AlB2-type VB2 in P6/mmm by r²SCAN -> density of states N(E) averaged over approximately EF ± 0.2 eV 0.382 states/eV per atom, ⟨vF⟩ 5.101 10⁵ m/s, direction-averaged Drude plasma frequency 6.146 eV, ωp (basal plane) 5.793 eV, Drude plasma frequency for light polarized along c 6.798 eV, ρ × λ (directional average) 7.257 10⁻¹⁶ Ω m²
BaCu2S2 in I4/mmm by GGA-PBEsol -> lowest optical phonon frequency at Γ (imaginary shown as negative) 76.68 1/cm, orientation-averaged phonon thermal conductivity at room temperature 1.845 W/m-K, lattice thermal conductivity perpendicular to the c axis at room temperature 1.984 W/m-K, lattice thermal conductivity κL along c at room temperature 1.569 W/m-K, isotopically pure lattice thermal conductivity κ_pure at room temperature, averaged over x, y and z 1.852 W/m-K [observed: thermal conductivity = 0.86 W/(m K) (polycrystal, 295 K, laser flash), thermal conductivity = 0.6 W/(m K) (polycrystal, 295 K, total thermal conductivity)]
AuIn2Sn in P-6m2 by MACE-MPA-0 (machine-learned potential) -> E_form -0.05 eV per atom
perovskite-type Sc₃BIn by LDA -> density of states N(E) averaged over approximately EF ± 0.2 eV 1.127 states/eV per atom
zinc telluride (ZnTe) in F4̄3m, cubic, P = 1 GPa by PBE0@PBE -> calculated smallest direct gap 3.019 eV [observed: ZnTe (F-43m) at ambient pressure: band gap = 2.26 eV]
galena (PbS) in Fm-3m, at 2 GPa by GGA-PBEsol -> lattice parameter a 5.842 angstrom, volumetric mass density 7.971 g/cm³, mean NN distance 2.921 angstrom, shortest center-to-vertex distance in the S coordination polyhedron 2.921 angstrom, first-shell S bond distance (max.) 2.921 angstrom, relative change in volume ΔV/V0 -3.061 % [observed: PbS (cubic, Fm-3m) at ambient pressure: a = 5.936 Å (299 K), density = 7500 kg/m³, or 7.5 g/cm³ (299 K)]
face-centered cubic iridium, (001) biaxial strain, ε∥ = +3%, ε⊥ = 0 by WC -> ρλ perpendicular to the c-axis 3.717 10⁻¹⁶ Ω m², (ρλ)_c 3.981 10⁻¹⁶ Ω m²
zinc blende cadmium(II) telluride in F4̄3m, cubic by AM05+SOC -> directionally averaged hole effective mass (harmonic mean) 0.090 m_0 [observed: hole mass = 0.72 m_e]
Cu2IBr in P-4m2 by GGA-PBEsol -> aggregate shear-wave velocity VS 1.595 km s⁻¹, Debye temperature derived from elastic moduli 185.4 K
Mg₄CaSrSb₄ in C2/m, monoclinic by revTPSS -> average volume per atom 29.4 Å³ per atom
GaBAs2 in R3m, -1.5% uniaxial strain along [0001] by GGA-PBEsol (remark: doubtful) -> orientation-averaged phonon thermal conductivity at room temperature 42.04 W/m-K, lattice thermal conductivity perpendicular to the c axis at room temperature 44.44 W/m-K, lattice thermal conductivity κL along c at room temperature 37.25 W/m-K, isotopically pure lattice thermal conductivity κ_pure at room temperature, averaged over x, y and z 43.21 W/m-K
HgMgBi in P4/nmm by SevenNet-0 (machine-learned potential) -> lowest optical phonon frequency at Γ (imaginary shown as negative) 26.85 1/cm